First-principles data

Formula, Symmetry, Functional, V/N [Å^3/atom], measured
ZnTaO3F, Pc, r²SCAN+rVV10, 11.3, -
CsAlCl4, I41/a, r²SCAN+rVV10, 32.5, CsAlCl4 (Pnma): volume = 32.35 Å³/atom (diffraction)
Mn5F16 (manganese fluoride), P-1, r²SCAN+U, 13.1, -
Cs2FeGaS4 (cesium iron gallium sulfide), C2/m, r2SCAN meta-GGA, 30.9, -
LaLuN2, R-3m, r2SCAN meta-GGA, 15.8, -
LiBaInP2 (lithium barium indium phosphide), P3m1, DFT (PBE), 25.2, -
LiLa2VO6 (lithium lanthanum vanadium oxide), P21/c, DFT (PBE), 12.1, -
Cs2Ni2As2O3(AsO4)2, P1, HSE06 hybrid DFT, 18.7, -